Simulation summary

HSE06 run on SrRu2GeAs [I4mm] finished: mean atomic volume = 19.0 Å^3/atom
HSE06 run on Ba2IrZnO6 [Fm-3m], ε_biax = -1% in the (001) plane (remark: not the ground state) finished: mean atomic volume = 13.1 Å^3/atom
HSE12s run on Nb2V3Al [R-3m] finished: mean atomic volume = 14.9 Å^3/atom
EAM (force field) run on Ta3TiCo2 [Fmm2] finished: mean atomic volume = 15.7 Å^3/atom
WC run on Ba3Sr [Fm-3m] finished: mean atomic volume = 52.5 Å^3/atom
SOGGA run on W3Fe [R-3m] finished: mean atomic volume = 14.5 Å^3/atom
r2SCAN run on MgSnSb2 [I-42d] finished: mean atomic volume = 34.8 Å^3/atom
rVV10 run on sulfurous anhydride [Aea2], at 2 GPa finished: mean atomic volume = 15.3 Å^3/atom [experiment: SO2 (Aea2) at ambient pressure: volume = 18.45 Å³/atom (143 K, diffraction)]
optB86b-vdW run on CdBe5S5Se [P3m1] finished: mean atomic volume = 16.5 Å^3/atom
PBEsol run on chalcopyrite copper aluminum selenide [I-42d] finished: mean atomic volume = 21.3 Å^3/atom [experiment: volume = 21.54 Å³/atom (diffraction)]
LDA run on RhAl3 [Cmcm] finished: mean atomic volume = 14.2 Å^3/atom
HSE06 run on Pt2Mo-type VNi2 [Immm], ε_biax = -1.6% in the (010) plane finished: mean atomic volume = 10.9 Å^3/atom [experiment: unstrained VNi2 (Immm): volume = 11.57 Å³/atom (diffraction)]
MS2 run on NaCaCdBi [F-43m] finished: mean atomic volume = 27.9 Å^3/atom
MS-PBEl run on Ta2RuRh [Fm-3m] finished: mean atomic volume = 15.8 Å^3/atom
PBEsol run on Ra3Sr3Te2O4 [P-1] finished: mean atomic volume = 29.8 Å^3/atom
PBEsol run on InAl2N3 [P-3m1], at 9 GPa finished: mean atomic volume = 9.3 Å^3/atom
r2SCAN run on ordered In0.2Ga0.8P0.2As0.8 [R3m], at 2 GPa finished: mean atomic volume = 22.7 Å^3/atom
SevenNet-0 (machine-learned potential) run on Ca2Na2SeTeF2 [P4mm] finished: mean atomic volume = 21.6 Å^3/atom
r2SCAN+SOC run on YInS3 [Pnma] finished: mean atomic volume = 22.1 Å^3/atom
PET-MAD-S 1.6 (machine-learned potential) run on Cu4Zn2Sn2Se7S [P1], at 3 GPa finished: mean atomic volume = 21.8 Å^3/atom
PBEsol run on Sr4SbTe2Cl [I4/mmm], ε_biax = +2.4% in the (100) plane finished: mean atomic volume = 36.3 Å^3/atom
PBEsol run on CaLuLiS3 [C2/m] finished: mean atomic volume = 19.8 Å^3/atom
rev-vdW-DF2 run on NaAgPtF6 [P312] finished: mean atomic volume = 15.3 Å^3/atom
r2SCAN run on CoNiAs [P-62m] finished: mean atomic volume = 11.9 Å^3/atom